Simulation summary

According to WC, the (100) surface of ZrO2 (P42/nmc) (9.1 Å film) has a calculated min. direct gap of 3.015 eV. As measured, ZrO2 (tetragonal, P42/nmc) has a smallest direct gap of 5.87 eV (film, nanostructure, 5 nm layers in Al2O3 nanolaminate, Al2O3 absorption subtracted, optical transmission and reflection). At the HSE03 level, Al₃PAs₂ (P3m1) shows a calculated min. direct gap of 2.797 eV. According to DFT-PBE, a (110) slab of zincblende copper(I) chloride (F4̄3m) (11.5 Å film) (remark: doubtful: the cells may differ in a second way, such as a distortion that only some of them made, so their differences needn't come from the stated change) has a calculated min. direct gap of 1.640 eV. Experiment gives bulk CuCl (F-43m) a band gap of 3.4 eV (4 K). According to vdW-DF-cx, W₂MoS₆ (Cm) has a calculated min. direct gap of 1.517 eV. At the HSE06@PBE level, ZnHfO₃ (R3c) shows a calculated min. direct gap of 5.440 eV. At the DFT-r2SCAN level, a (112̄0) slab of GaAlN₂ (R3m) (7.8 Å film) shows a calculated min. direct gap of 2.334 eV. At the DFT-r2SCAN level, a (100) slab of LaSH (P4/nmm) (8.1 Å film) shows a calculated min. direct gap of 1.660 eV. At the DFT-HSE06 level, a thin (110)-oriented layer of indium bismuthide (about 10 Å thick, with P for the outermost Bi) shows a calculated min. direct gap of 0.286 eV. According to DFT-HSE06, a (110) slab of chalcopyrite lithium indium telluride (I4̄2d) (9.2 Å film) has a calculated min. direct gap of 2.435 eV. Experiment gives bulk LiInTe2 (chalcopyrite, I-42d) a band gap of 1.46 eV. At the GLLB-SC level, α-sodium disulfide shows a calculated min. direct gap of 2.924 eV. According to HSE06@PBE, a (100) slab of Ga₂AlAs₂Sb (Pmn2₁) (4.1 Å film) has a calculated min. direct gap of 2.245 eV. According to RPBE, a (100) slab of Mg₅ZnO₆ (C2/m) (19.0 Å film) has a calculated min. direct gap of 3.740 eV. According to rSCAN, aluminum nitride has a calculated min. direct gap of 4.928 eV. As measured, it has a band gap of 6.2 eV (wurtzite, 300 K, direct). According to DFT-PBE, MgSn₂O₃ (P2₁/m) has a calculated min. direct gap of 2.036 eV. At the PBE0@PBE level, a (010) slab of silica (Cc) (4.4 Å film) shows a calculated min. direct gap of 8.023 eV. In experiments on bulk SiO2 (P42/mnm), the optical gap is 8.75 eV (single crystal, 290 K, optical absorption threshold). According to DFT-PBE, a (001) slab of galena (lead sulfide) (Fm3̄m) (12.0 Å film) has a calculated min. direct gap of 1.364 eV. Experimentally, bulk PbS (rocksalt, Fm-3m) has a smallest direct gap of 0.41 eV (300 K, direct). At the DFT-PBEsol level, a (010) slab of GeSi₇ (Cmm2) (14.2 Å film, hydrogen-capped) shows a calculated min. direct gap of 0.602 eV. At the HSEsol level, a two-dimensional structure of 2H-tin disulfide (1 layer) shows a calculated min. direct gap of 2.648 eV. When bulk SnS2 (P-3m1) is measured, the smallest direct gap is 2.88 eV (optical measurement). At the HSE06+D3(BJ)-ATM level, Ga5P2As2Sb (Imm2) shows a calculated min. direct gap of 1.287 eV. At the DFT-PBE level, a (100) slab of BeCdSn₂P₄ (I4̄) (8.5 Å film) shows a calculated min. direct gap of 0.820 eV. According to HSE06@PBE, a (100) slab of SrCdSbF (P4/nmm) (6.6 Å film) has a calculated min. direct gap of 0.643 eV. According to rev-vdW-DF2, a two-dimensional structure of gallium telluride (R3m) (3 layers) has a calculated min. direct gap of 0.883 eV. Experiment gives GaTe (P63/mmc) a smallest direct gap of 1.45 eV (film, optical transmission). At the WC level, a (110) slab of indium monotelluride (C2/m) (16.6 Å film) (remark: doubtful: the gap is so narrow that the bands may be crossed or inverted) shows a calculated min. direct gap of 0.497 eV. In the lab, bulk InTe (I4/mcm) shows a band gap of 0.22 eV (polycrystal, optical absorption). At the LDA (VWN) level, SnSb₂Te₄ (R3̄m) (remark: doubtful: the gap is so narrow that the bands may be crossed or inverted) shows a calculated min. direct gap of 0.089 eV.